DFT results

When a nanosheet of S1 Se1 W1 in Cm, #8 (1 layer) is calculated with LDA, the E_vac − E_CBM is 3.92 eV. When a Sb-on-Sn substitution in Hf1 S4 Sn1 in P3m1, #156 (25% Sb) is calculated with LDA (remark: doubtful), the total spin moment ms of the cell is 0.001 μB and the largest local magnetic moment (spin contribution) is 0.000 μB. We ran GGA-PBEsol on LiNbO3-type MgTiO3 and found that its density is 3.929 g/cm³, its average nearest-neighbor distance is 1.890 Å, its lattice parameter along the a axis is 5.068 Å, its c-axis lattice parameter is 13.70 Å and its mean nearest-neighbour (NN) distance of magnesium for a coordination number of 6 is 2.093 Å. In experiments on it, a = 5.077, c = 13.716 Å (LiNbO3-type, quenched from 21 GPa and 1600 °C, measured at ambient pressure, powder X-ray diffraction). In experiments on MgTiO3 (hexagonal, R-3), the density is 3.85 g/cm³ (298 K). When a neutral vacancy on the Hf sublattice in a sheet of Hf1 O2 (36-atom cell) is calculated with GGA-PBE, the total spin moment ms of the cell is 4 μB and the largest local magnetic moment (spin contribution) is 0.276 μB. When ordered Sn0.75Si0.25S2 in C2, #5 is calculated with GGA-PBE, the cell volume per atom is 28.6 A^3/atom. We ran GGA-PBEsol on As1 In6 P2 Sb3 in Pmm2, #25 and found that its E_form is -0.10 eV atom⁻¹. We ran r2SCAN+rVV10 on a neutral vacancy on the O sublattice (site 1 of 3) in Ca1 Cd1 O6 Si2 in C2/c, #15 (40-atom cell, from the pure elements) (remark: doubtful: it includes the strain energy of another functional's geometry) and found that its ΔEf is 6.47 eV. When a Mg-on-Al substitution (6-fold site) in Al4 Ge1 O8 in C2/m, #12 (1 in 8) is calculated with GGA-PBEsol, the lattice parameter along the a axis is 11.81 Å, the lattice constant b is 2.956 Å, the c-axis lattice parameter is 9.215 Å, the average distance from the dopant site to its 6 nearest neighbors is 2.044 Å and the change in average atomic volume is 2.296 %. We ran GGA-PBE on Cd1 In1 O4 Sc1 in R3m, #160 and found that its calculated largest gap near EF is 1.236 eV and its calculated HOMO-LUMO gap is 1.236 eV. When the (11-20) surface of GaAlP2 in R3m (5.8 Å film) is calculated with GGA-PBE, the E_vac − E_CBM is 5.03 eV. When a sheet of InGaS2 in P3m1 (2 layers) is calculated with MACE-MPA-0+D3(BJ) (machine-learned potential), the cleavage energy Ecl is 0.36 J/m^2. We ran GGA-PBEsol on In4GaP2Sb3 in Cm and found that its ΔE_mix vs. Imm2 In5P2Sb3 and Imm2 Ga5P2Sb3 is 18.40 meV atom⁻¹. When ordered CaTe0.5Se0.5 in P4/mmm, #123 is calculated with GGA-PBEsol, the bulk modulus is 45 GPa. When ordered Ge0.1Si0.9 in R3m, #160 is calculated with PET-OMAD-S (machine-learned potential), the Hill-averaged shear modulus GH is 49.52 GPa, the polycrystalline Young's modulus (Hill) is 124.5 GPa, the single-crystal elastic constant C11 is 158.8 GPa, the single-crystal elastic constant C12 is 53.23 GPa, the single-crystal elastic constant C13 is 44.57 GPa and the single-crystal elastic constant C33 is 167.6 GPa. We ran HSE06 on a (100)-oriented surface of rutile (TiO2) (6.9 Å film) and found that its calculated band gap Eg is 3.73 eV. When bulk TiO2 (rutile, P42/mnm) is measured, the band gap is 3.02 eV (indirect). We ran GGA-PBEsol on B2 ZrRu and found that its lattice parameter along the a axis is 3.232 Å. Experimentally, it has a = 3.25 Å (diffraction). When an As-on-Sn substitution in A15 Nb3Sn in Pm-3n, #223 (1 in 8) is calculated with GGA-PBEsol, the substitution energy E_sub is -0.75 eV. We ran GGA-PBE on In substituting for Sn (site 1 of 3) in NiAuSn6Bi2 in C2 (16.7% In) and found that its near-Fermi-level density of states (DOS, window half-width ≈ 0.4 eV) is 0.482 states/eV per atom. We ran MACE-MPA-0 (machine-learned potential) on a neutral vacancy on the Ge sublattice (site 2 of 4) in ordered Sn0.6Ge0.4 in Cm, #8 (30-atom cell, Ge-rich) and found that its ΔEf is 0.82 eV. When an Al2 C1 Te1(11-20) slab in R3m, #160 (3.6 Å film) is calculated with PET-OMat-S (machine-learned potential), the surface energy per unit area is 0.40 J/m^2. When a neutral N vacancy (site 2 of 3) in Hf4TiN5 in R-3m (30-atom cell) is calculated with GGA-PBE, the near-Fermi-level density of states (DOS, window half-width ≈ 0.4 eV) is 0.360 states/eV per atom. When the (100) surface of TiVGe2 in Imm2 (4.8 Å film) is calculated with GGA-PBEsol, the surface energy per unit area is 1.79 J/m^2. When MoReS4 in Pm is calculated with PBE+D3(BJ), the E_form is -0.72 eV atom⁻¹. When CdGeN2 in P3m1 is calculated with GGA-PBEsol, the cell volume per atom is 13.4 A^3/atom. When a neutral O interstitial in ZrTiO4 in Pc (24-atom cell) is calculated with r²SCAN, the maximum host-atom displacement Δr_max is 0.366 Å. When HfZr2TiO8 in Amm2 is calculated with PBE+U (remark: doubtful: it includes the strain energy of another functional's geometry), the ΔE_mix vs. Amm2 HfZr3O8 and Amm2 HfTi3O8 is 30.60 meV atom⁻¹. We ran GGA-PBE on an As2 Be1 Ge1(11-20) slab in R3m, #160 (7.7 Å film) and found that its surface energy per unit area is 0.70 J/m^2. We ran GGA-PBEsol on an O4 Ta1 W1(100) slab in Cmmm, #65 (10.5 Å film) and found that its average nearest-neighbor distance is 1.969 Å, its slab thickness between the outermost nuclei is 9.807 Å and its shortest nearest-neighbor distance is 1.873 Å. We ran GGA-PBEsol on an Al1 Cu1(11-20) slab in P-6m2, #187 (7.0 Å film) (remark: doubtful: it includes the strain energy of another functional's geometry) and found that its surface energy per unit area is 1.25 J/m^2. We ran GGA-PBE on a neutral Zr-on-Sc antisite (site 3 of 5) in ScZr in P3m1 (40-atom cell, Sc-rich) and found that its ΔEf is -0.08 eV. We ran MACE-MPA-0+D3(BJ) (machine-learned potential) on a nanosheet of alpha-GaTe (2 layers) and found that its cleavage energy Ecl is 0.34 J/m^2. We ran PBE+D3(BJ) on Sn3S2Se4 in Cm and found that its me* is 0.29 m_e.